trigonal LiNaHgF6 [No. 149] by SOGGA => density of states within about 0.2 eV of the Fermi level 0.895 states/eV per atom
trigonal TaPt2SSe5 [No. 156] by r2SCAN+D3(BJ) => density of states within about 0.2 eV of the Fermi level 0.242 states/eV per atom
tetragonal Mo3W2Ru [No. 123] by r2SCAN meta-GGA => density of states within about 0.2 eV of the Fermi level 0.922 states/eV per atom, Drude plasma energy (mean over directions) 5.341 eV, Drude plasma energy (in the basal plane) 5.577 eV, Drude plasma energy (along c) 4.835 eV, resistivity times mean free path, ρλ (mean over directions) 8.018 10⁻¹⁶ Ω m², resistivity times mean free path, ρλ (in the basal plane) 7.094 10⁻¹⁶ Ω m²
TiSe2 [P63mc] by optB88-vdW => density of states within about 0.2 eV of the Fermi level 0.348 states/eV per atom
LaNiO3 [Imma] by r2SCAN meta-GGA => density of states within about 0.2 eV of the Fermi level 0.288 states/eV per atom
orthorhombic MgIr3 [No. 44], under biaxial strain of -2.25% in the (001) plane, other dimensions fixed by DFT-LDA => density of states within about 0.2 eV of the Fermi level 0.420 states/eV per atom, mean Fermi velocity 6.115 10⁵ m/s, energy relative to the unstrained cell 32.38 meV/atom, mean in-plane stress, positive in tension -17.52 GPa
cubic Pt3Rh [No. 221], same cell size and shape as Mn3Rh by DFT-LDA => density of states within about 0.2 eV of the Fermi level 1.087 states/eV per atom, mean Fermi velocity 5.660 10⁵ m/s
hexagonal CuSnBi [No. 186], 2 GPa by LAK => density of states within about 0.2 eV of the Fermi level 0.374 states/eV per atom
MoVS2Se2 [P3m1], at 3 GPa by BEEF-vdW => density of states within about 0.2 eV of the Fermi level 0.248 states/eV per atom, spin polarisation near the Fermi level -54.64 %, largest spin moment on one atom 0.841 μB
orthorhombic NbMo3CN [No. 44] by MS-B86bl => density of states within about 0.2 eV of the Fermi level 0.399 states/eV per atom
Sr2PtGe [Amm2] by DFT (PBEsol) => density of states within about 0.2 eV of the Fermi level 0.617 states/eV per atom, mean Fermi velocity 3.595 10⁵ m/s, shear modulus (Hill average) 17.36 GPa, Young's modulus (Hill average) 46.14 GPa, Drude plasma energy (mean over directions) 3.239 eV, resistivity times mean free path, ρλ (mean over directions) 22.38 10⁻¹⁶ Ω m²
tetragonal PrMnSi [No. 129] by DFT (PBEsol) => density of states within about 0.2 eV of the Fermi level 2.418 states/eV per atom, spin polarisation near the Fermi level 52.79 %, largest spin moment on one atom 1.980 μB [expt.: PrMnSi (Pmmn): ordered moment = 2.86 μB (for Mn, 2 K, neutron powder diffraction)]